Simulation summary

| Compound | Space group | Case | Method | Remark | Result | measured |
|---|---|---|---|---|---|---|
| V5MoMn4 | P4/mmm | (101) surface, 8.5 Å film | r2SCAN | - | E_vac − E_F 4.00 eV | - |
| tetragonal Pt4Ni5 | I4/mmm | - | HSE06 | doubtful: the cells may be in different spin or electronic states, so their differences needn't come from the stated change | DOS within ~0.2 eV of E_F 0.421 states/eV per atom; spin polarization P close to the Fermi level -50.23 %; largest local spin magnetic moment μ_spin 1.194 Bohr magnetons | - |
| monoclinic Al3BAs4 | Cm | - | PBEsol | - | G_Hill 47.39 GPa; polycrystalline Young's modulus (Hill) 119.0 GPa; Poisson's ratio from the Hill-averaged bulk and shear moduli 0.256; Vickers hardness predicted by an empirical model 7.155 GPa; polycrystalline longitudinal sound velocity 6.029 km/s; polycrystalline shear wave velocity 3.452 km/s | - |
| monoclinic NbVMo8Si6 | C2 | neutral silicon-site vacancy (next to 8 Mo and 2 Si), 32-atom supercell, elemental reference states | TM | doubtful: it includes the strain energy of another functional's geometry | formation energy E_f 2.92 eV | - |
| orthorhombic Rb4Ag2PAs | Amm2 | - | MACE-MPA-0 (machine-learned potential) | - | atomic volume 33.0 Å3/atom | - |
| trigonal Ca3Cu2Zn2Sb4 | P-3m1 | neutral zinc antisite on the copper site, 44-atom supercell, elemental reference states | r2SCAN+D3(BJ) | - | formation energy E_f 0.58 eV | - |
| triclinic Y6Ge2Se3S | P-1 | neutral sulfur antisite on the germanium site, 36-atom simulation cell | r2SCAN | - | avg. 1NN radial relaxation around the defect (+ outward, − inward) 0.001 Å; maximum displacement of a host atom from its unrelaxed position 0.046 Å | - |
| tetragonal SrRuSn3 | I4mm | gallium dopant on a tin site (6-fold site), 1 in every 15 substituted | r2SCAN+rVV10+SOC | doubtful: the cells may differ in a second way, such as a distortion that only some of them made, so their differences needn't come from the stated change | DOS within ~0.4 eV of E_F 0.545 states/eV per atom | - |
| rhombohedral SrAl2As2 | R-3m | germanium dopant on an aluminum site, 1 in every 14 substituted | optB88-vdW | - | computed energy gap between occupied and unoccupied states 0.000 eV | - |
| Sc5Sb2As2S | Imm2 | - | r2SCAN | - | DOS within ~0.4 eV of E_F 0.256 states/eV per atom; ΔH_mix relative to Sc5As4S (Immm) and Sc5Sb4S (Immm) 36.57 meV per atom | - |
| Hf3RuZn2 | - | (110)-oriented slab, thickness ~9 Å, Os replacing the outermost Ru atoms | HSE06 | - | DOS within ~0.2 eV of E_F 0.543 states/eV per atom | - |
| Sc2InAlN4 | P4mm | (110) surface, 4.5 Å film | HSE06 | - | conduction band minimum below the vacuum level 2.02 eV | - |
| hexagonal ZrSe2 | P-6m2 | 2D form, number of layers: 3 | LDA | - | ionisation energy 5.93 eV | ZrSe2 (P-3m1): ionisation energy = 6.12 eV (single crystal, (001) face, photoemission) |
| TaMoN | R3m | (11-20) surface, 4.4 Å film | MACE-MPA-0 (machine-learned potential) | - | specific surface energy 2.15 J/m² | - |
| monoclinic Cu2ZnSiS2Te2 | C2 | antimony dopant on a tellurium site, 1 in every 8 substituted | r2SCAN+D4 | - | substitutional energy 1.05 eV | - |
| FeIr2Rh | - | (100) film, about 8 Å thick ({110} on the underlying tetragonal axes), with Cr for the outermost Fe | PBEsol | - | DOS within ~0.2 eV of E_F 1.250 states/eV per atom; spin polarization P close to the Fermi level 17.28 %; largest local spin magnetic moment μ_spin 2.497 Bohr magnetons | - |